With HSE06+D3, we obtain for tetradymite Bi2Te2S an average volume per atom of 31.3 Å³ per atom. In the lab, it shows a volume of 32.29 Å³/atom (diffraction).
With r2SCAN50, we obtain for AgZnNbO4 [I-4] (on the lattice of AgZnVO4) a computed electronic band gap of 6.89 eV.
Calculations on Pb6SSeTe4 [Cm] with r2SCAN meta-GGA (remark: doubtful) yield a CBM effective mass of 0.17 m₀.
With WC, we obtain for CuTa4W5 [P4/mmm] an electronic density of states near the Fermi level (within about 0.2 eV) of 0.580 states/eV per atom.
With r2SCAN meta-GGA, we obtain for Ba3PtPd8 [R-3m] an electronic density of states near the Fermi level (within about 0.4 eV) of 0.611 states/eV per atom, a Hill shear modulus of 29.99 GPa, a VRH-averaged elastic modulus E of 81.68 GPa, a C11 of 133.8 GPa, a C12 of 84.14 GPa and a C13 of 74.50 GPa.
Calculations on ZrPdNiAl [P-6m2] with HSE06 hybrid DFT yield an electronic density of states near the Fermi level (within about 0.2 eV) of 0.509 states/eV per atom.
With MACE-MPA-0 (machine-learned potential), we obtain for Nb2IrGe2 [P4/mbm] (remark: without LO-TO splitting) a maximum zone-center phonon frequency (no LO-TO splitting) of 243 cm-1.
With B3PW91, we obtain for bismuthinite (bismuth trisulfide) (pressure: 2 GPa) a computed min. direct gap of 2.346 eV. As measured, Bi2S3 (Pnma) has a smallest direct gap of 1.7 eV (electrodeposited film).